Computed values

Pb6S2SeTe3 (C2/m) by GGA-PBEsol → arithmetic mean of the Voigt and Reuss shear moduli 28.63 GPa, Young's modulus (Voigt–Reuss–Hill average) 72.23 GPa, VRH Poisson's ratio 0.261, longitudinal sound speed in the polycrystalline material 3.286 km s⁻¹, transverse elastic wave velocity in the polycrystal 1.868 km s⁻¹
Ag2H6N2IBr (Pm) by HSE → calculated band-gap energy 3.3 eV
NaH$_{2}$N (P$\bar{4}$2$_{1}$m, no. 113), -0.5% isotropic strain within the (001) plane by r2SCAN+D3(BJ) → V/N 9 Å³ per atom; vs measured: unstrained NaH2N (Fddd): volume = 11.79 Å³/atom (diffraction)
BaSrSn2Se6 (barium strontium tin selenide) (Amm2) by PBEsol+D3(BJ) → calculated band-gap energy 0.0 eV
Zn$_{5}$Pt$_{3}$ (Cmmm, no. 65) by HSE (remark: doubtful: it includes the strain energy of another functional's geometry) → formation energy per atom -0.6 eV per atom
RuZn$_{3}$ (P6$_{3}$/mmc, no. 194) by MACE-MPA-0 (machine-learned potential) → B$_{0}$ 136 GPa
TiPbO$_{3}$ (Pnma, no. 62), constrained to the CaTiO$_{3}$ lattice by DD-RSH-CAM → calculated band-gap energy 2.9 eV
Li$_{2}$SiF$_{6}$ (P$\bar{3}$1m, no. 162) by M05-2X → calculated band-gap energy 15.4 eV
ScZrTi2P2 (I4mm) by GGA-PBEsol → B$_{0}$ 143 GPa
Ga$_{5}$As$_{4}$Sb (Imm2, no. 44) by GLLB-SC → calculated band-gap energy 0.4 eV
CePdGa6 (P4/mmm) by PBEsol+U+SOC → calculated band-gap energy 0.0 eV
Ga$_{3}$NPAs (Imm2, no. 44) by GGA-PBEsol → arithmetic mean of the Voigt and Reuss shear moduli 54.14 GPa, Young's modulus (Voigt–Reuss–Hill average) 137.0 GPa, VRH Poisson's ratio 0.265, estimated Vickers hardness (empirical correlation) 8.175 GPa, longitudinal sound speed in the polycrystalline material 5.717 km s⁻¹, transverse elastic wave velocity in the polycrystal 3.231 km s⁻¹
Ga$_{2}$In$_{2}$N$_{3}$As (Pmm2, no. 25) by r²SCAN → density of electronic states g(E) within roughly 0.2 eV on either side of the Fermi level 0.095 states/eV per atom
PtLi$_{5}$ (P4/mmm, no. 123) by DFT-LDA (remark: doubtful: it includes the strain energy of another functional's geometry) → formation energy per atom -0.2 eV per atom
BGa3P3Sb (P3m1) by HSE → calculated band-gap energy 0.0 eV
BaSr2In3Sn3H3 (R3) by r²SCAN → formation energy per atom -0.5 eV per atom
Ag3PSe4 (P-43m) by OFR2 → formation energy per atom 0.0 eV per atom
BaCu2P4 (I4/mmm) by BEEF-vdW → minimum optical phonon frequency ω$_{min}$ at the Γ point (imaginary modes negative) 67.87 cm^-1
Pd$_{6}$GeSi$_{2}$ (P$\bar{6}$, no. 174) by BEEF-vdW → formation energy per atom -0.6 eV per atom
LiO (P$\bar{6}$2m, no. 189) by r²SCAN → unit-cell parameter a 5.303 Å, c-axis length 3.952 Å, density 2.374 g/cm3, average distance from each atom to its closest neighbor 1.764 Å, smallest first-neighbour distance of oxygen 1.514 Å, largest O–ligand distance in the first coordination shell 1.525 Å; vs measured: LiO (hexagonal, P63/mmc): density = 2.31 g/cm³ (298 K)
Sn$_{2}$Ge$_{2}$Se$_{3}$Te (Pm, no. 6), +4.5% uniaxial strain parallel to [010] by DD-RSH-CAM → calculated band-gap energy 0.9 eV
Ga$_{2}$PdLi (Fm$\bar{3}$m, no. 225) by r²SCAN → unit-cell parameter a 6.108 Å, density 7.369 g/cm3, average distance from each atom to its closest neighbor 2.645 Å; vs measured: a = 6.055 Å (diffraction)
Pd$_{2}$LaCaAs$_{2}$ (P$\bar{3}$m1, no. 164), +2.4% uniaxial strain parallel to [11$\bar{2}$0] by r²SCAN → minimum optical phonon frequency ω$_{min}$ at the Γ point (imaginary modes negative) 66.62 cm^-1
CdZn$_{2}$MgCa (I$\bar{4}$m2, no. 119) by SG4 → minimum optical phonon frequency ω$_{min}$ at the Γ point (imaginary modes negative) 97.43 cm^-1
TiRu2CN2 (P-3m1) by DFT-LDA → density of electronic states g(E) within roughly 0.2 eV on either side of the Fermi level 0.824 states/eV per atom
CaAuSb (P63mc) by PET-OMat-S (machine-learned potential) → V/N 25 Å³ per atom; vs measured: CaAuSb (P63/mmc): volume = 23.85 Å³/atom (diffraction)
WVZr$_{2}$ (R$\bar{3}$m, no. 166) by GGA-PBEsol → B$_{0}$ 143 GPa
MgCd3Te3Se (R3m) by GGA-PBEsol (remark: doubtful) → static ε$_{r}$ 11
SnTaSe$_{2}$ (P$\bar{6}$m2, no. 187) by GGA-PBEsol → density of electronic states g(E) within roughly 0.2 eV on either side of the Fermi level 0.365 states/eV per atom, mean Fermi speed 5.222 10⁵ m/s, arithmetic mean of the Voigt and Reuss shear moduli 25.16 GPa, Young's modulus (Voigt–Reuss–Hill average) 67.48 GPa, elastic tensor component C$_{11}$ 142.7 GPa, elastic tensor component C$_{12}$ 37.85 GPa
CoB (P63/mmc) by GGA-PBEsol → density of electronic states g(E) within roughly 0.2 eV on either side of the Fermi level 0.195 states/eV per atom, mean Fermi speed 5.373 10⁵ m/s, arithmetic mean of the Voigt and Reuss shear moduli 145.5 GPa, Young's modulus (Voigt–Reuss–Hill average) 376.3 GPa, elastic tensor component C$_{11}$ 481.4 GPa, elastic tensor component C$_{12}$ 206.8 GPa
Al2BPAs2 (P3m1), at 9 GPa by PET-MAD-S 1.6 (machine-learned potential) → mean κ$_{lat}$ (T = 300 K) 32.76 W m-1 K-1, κ$_{L}$ (⊥ c, 300 K) 35.53 W m-1 K-1, κ$_{L}$,c(300 K) 27.23 W m-1 K-1, direction-averaged lattice contribution to the thermal conductivity at 300 K with every element isotopically pure 32.87 W m-1 K-1
Pb4SSeTe2 (R3m) by r²SCAN → direction-averaged hole mass m$_{h}$ (harmonic mean) 0.145 m_0